At the r²SCANh level, tetragonal MnS [P42/mnm, #136] (at 10 GPa) shows a net spin moment of 0.00 μB per atom.
According to PBEsol, hexagonal Sn2AuNi3 [P63/mmc, #194] (remark: doubtful) has a N(E) within ~0.4 eV of EF of 0.524 states/eV per atom.
According to rev-vdW-DF2, monoclinic Bi4Se7S [Cm, #8] (-2.4% uniaxial strain along [010], other dimensions held) has an electron band mass of 0.23 m₀.
At the MACE-MPA-0 (machine-learned potential) level, BaCa2Cu2Si2 [R-3m] shows a min. optical phonon freq. at Γ (imag. as negative) of 49.48 cm-1.
According to DD-r²SCANH, monoclinic GaAlO3 [C2/c, #15] (-0.8% biaxial strain in the (001) plane) has a computed lowest direct band-gap energy E_dir of 6.601 eV. Experiment gives GaAlO3 (alloy, R-3c) a band gap of 6.45 eV (film, XPS energy-loss onset).
According to vdW-DF3-opt2, AgCuF6 [R-3] has a cell volume per atom of 13.1 Å³ per atom.
At the optB88-vdW level, orthorhombic CsGeI2Br [Pmmm, #47] shows a Debye temperature from elastic wave velocities of 142.2 K.
According to r2SCAN, monoclinic SnIn2ZnN4 [Pm, #6] (on the lattice of ZnGa2SnN4) has a G_VRH of 41.11 GPa, an E_VRH of 117.5 GPa, a Poisson's ratio νH in the Hill approximation of 0.428, a vL (polycrystal) of 6.468 km/s and a vt (polycrystal) of 2.288 km/s.